Within PBEsol, rhombohedral Ge₂Si₃C₅ (#160) is found to have a formation enthalpy of 0.21 eV/atom.
Within PBEsol, monoclinic MnFe₂ (#12) ((001) in-plane biaxial strain of +1.5%) is found to have a magnetic moment per atom of 0.00 μB per atom.
hexagonal Mo (#194) was studied in PBEsol, where its density of states within about 0.2 eV of the Fermi energy equals 1.281 states/eV per atom and its average vF equals 5.223 10⁵ m/s.
A sheet of WSe2 (on the lattice of WS2) was studied in PBE, where its ionization energy equals 4.89 eV.
infinite-layer SrFeO₂ (#123) was studied in PBEsol (remark: doubtful: it includes the strain energy of another functional's geometry), where its formation enthalpy equals -2.02 eV/atom.
Ag2CO3 (C2/m) was studied in r2SCAN, where its electron effective mass m* equals 0.51 m₀.
orthorhombic Pb₂ScNbO₆ (#38) (cell parameters taken from Pb₂InNbO₆) was studied in PBEsol, where its bulk modulus B equals 77 GPa.
tetragonal Ti₂AgZn (#123) was studied in PBEsol, where its ρ_calc equals 7.162 g/cc, its ⟨dNN⟩ equals 2.748 Å, its cell parameter a equals 2.812 Å, its cell length c equals 7.884 Å and its average Ag-site bond length (14 nearest neighbors) equals 3.010 Å.
AlInN2 (P4/nmm) was studied in PBE, where its bulk modulus B equals 178 GPa.
Within rev-vdW-DF2, trigonal WMo₂O₆ (#156) is found to have an atomic volume of 11.4 Å³/atom.
HfN (Fm-3m) (on the lattice of NbN) was studied in PBE+SOC, where its density of states within about 0.2 eV of the Fermi energy equals 0.274 states/eV per atom and its average vF equals 11.53 10⁵ m/s.
C54 TiSi₂ (at a pressure of 12 GPa) was studied in PBEsol, where its cell parameter a equals 4.646 Å, its unit-cell parameter b equals 7.956 Å, its cell length c equals 8.356 Å, its ρ_calc equals 4.474 g/cc, its ⟨dNN⟩ equals 2.475 Å and its shortest Si–neighbor distance in the first coordination shell equals 2.469 Å. When TiSi2 (Fddd) is measured, a = 4.8, b = 8.27, c = 8.55 Å (quoted from Rosenkranz and Frommeyer, on the paper's own axes). When TiSi2 (Fddd) at ambient pressure is measured, the density is 4.043 g/cm³.
Within rSCAN, tetragonal SnSi₃ (#115) is found to have an atomic volume of 23.4 Å³/atom.
Within r2SCAN, tetragonal TaTiRu₃Co₃ (#99) ((001) in-plane biaxial strain of -2%) is found to have an εzz (z normal to the (001) plane) of 2.460 %.
Within PBE, h-WO₃ (#191) is found to have an electron effective mass m* of 0.26 m₀. Measurements on WO3 (P21/c) find an electron mass of 0.9 m_e (298 K, approximate value).
Within PBE, trigonal Ga₃P₂Sb (#156) (remark: doubtful: the k-mesh, or the interpolation on it, may be too coarse) is found to have a C44 of 34.34 GPa, a Poisson's ratio (Hill) of 0.335, an empirically estimated Vickers hardness of 3.432 GPa, a longitudinal sound speed in the polycrystalline material of 4.470 km/s, a polycrystalline transverse sound velocity of 2.228 km/s and a Debye temperature derived from elastic moduli of 258.9 K.